Simulation summary

crystal	symmetry	case	experimental value	theory	remark	result
orthorhombic Zn2NI	Pnma, no. 62	-	-	hybrid DFT (HSE06)	-	theoretical least direct gap 2.90 eV; density 5.62 g/cm³; energy above competing phases -22 meV/atom
trigonal Li4Mg4Sn3	P-3m1, no. 164	-	-	DFT (r2SCAN)	-	theoretical band gap 0.0 eV
Cr2V3Se6	R3	transition: Curie	-	r²SCAN fit to orders, mean field	-	mean-field Curie temperature by the fit to orders 703 K
cubic GdMgZn2	Fm-3m, no. 225	-	-	DFT (r2SCAN)	-	volume 20 Å³/atom
tetragonal CsMgSb	P4/nmm, no. 129	-	-	DFT (r2SCAN)	-	bulk modulus 19 GPa
Li5Mn2Ir7Ga6	P-4m2	-	-	DFT (PBE)	-	volume 14 Å³/atom
CsK4Br5	Pmma	-	-	DFT (r2SCAN)	-	energy of formation -1.9 eV/atom
orthorhombic LiAlS2	Pmc21, no. 26	-	-	hybrid DFT (HSE06)	-	theoretical least direct gap 4.46 eV
hexagonal YPtP	P63/mmc, no. 194	-	-	DFT (PBE)	-	volume 19 Å³/atom
PbNbS2	P63/mmc	-	-	DFT (r2SCAN)	-	net moment 0.0 μB/atom
orthorhombic Na2LiVO4	Fdd2, no. 43	-	-	DFT (r2SCAN)	-	volume 14 Å³/atom
tetragonal YRu2P2	I4/mmm, no. 139	-	-	DFT (r2SCAN)	-	net moment 0.0 μB/atom
tetragonal CsAgF2	I4/mcm, no. 140	-	-	r²SCAN+rVV10	-	volume 21 Å³/atom
rhombohedral ZnNiF6	R-3, no. 148	-	-	r²SCAN+U	-	theoretical least direct gap 2.10 eV
trigonal Ge2W5As2Te10	P3m1, no. 156	-	-	hybrid DFT (HSE06)	-	theoretical band gap 1.1 eV
Na2Zn2W3O12	P1	-	-	DFT (r2SCAN)	-	theoretical least direct gap 4.28 eV
orthorhombic CsTaWO6	Imma, no. 74	-	-	DFT (PBE)	-	density 6.84 g/cm³; energy above competing phases -61 meV/atom; cohesive energy 6.51 eV/atom
GdAlO3 perovskite	-	-	volume = 10.38 Å³/atom (295 K, diffraction)	r²SCAN+rVV10	-	volume 10 Å³/atom
Ca3GeN3	R-3	-	-	hybrid DFT (HSE06)	-	theoretical band gap 1.2 eV
monoclinic V2WO8	Cm, no. 8	-	-	DFT (r2SCAN)	-	theoretical band gap 0.8 eV
hexagonal LiRuO3	P6322, no. 182	-	-	DFT (r2SCAN)	-	density 5.76 g/cm³; energy above competing phases 24 meV/atom; cohesive energy 4.72 eV/atom; states at Fermi level 0.06 per eV per atom
tetragonal CoNi2Be7	P4/mmm, no. 123	-	-	DFT (r2SCAN)	the magnetic order is undecided	largest atomic moment 0.25 μB; magnetisation 0.00 T; size of the spin polarisation at Fermi level 0.0 %; lead of parallel spins over the best other order -4.4 meV per magnetic atom
WSeS	P-3m1	-	-	rev-vdW-DF2	-	net moment 0.0 μB/atom
tetragonal RbAg2NbO4	I-42m, no. 121	-	-	hybrid DFT (HSE06)	-	net moment 0.0 μB/atom
cubic PaNiIn	F-43m, no. 216	-	-	DFT (r2SCAN)	-	density 10.31 g/cm³; energy above competing phases 49 meV/atom; cohesive energy 4.79 eV/atom
tetragonal TlGaO2	I-42d, no. 122	start: r²SCAN	-	GW (G0W0 from r²SCAN)	-	theoretical band gap 4.0 eV
rhombohedral Sr2Ac6O11	R-3m, no. 166	-	-	DFT (r2SCAN)	-	net moment 0.0 μB/atom
cubic NiSbSe	P213, no. 198	-	-	DFT (PBE)	-	bulk modulus 90 GPa
K4CuO4	I-4	-	-	DFT (r2SCAN)	-	energy of formation -1.0 eV/atom
orthorhombic Sc2H	Pmc21, no. 26	-	-	DFT (PBE)	-	theoretical band gap 0.0 eV
tetragonal LiTaMoO6	P-421m, no. 113	-	-	r²SCAN, Reuss's bound at 300 K	-	Reuss bulk modulus at 300 K by r2SCAN 107.3 GPa
orthorhombic Y2ScGe2	Pnma, no. 62	-	-	DFT (r2SCAN)	-	volume 24 Å³/atom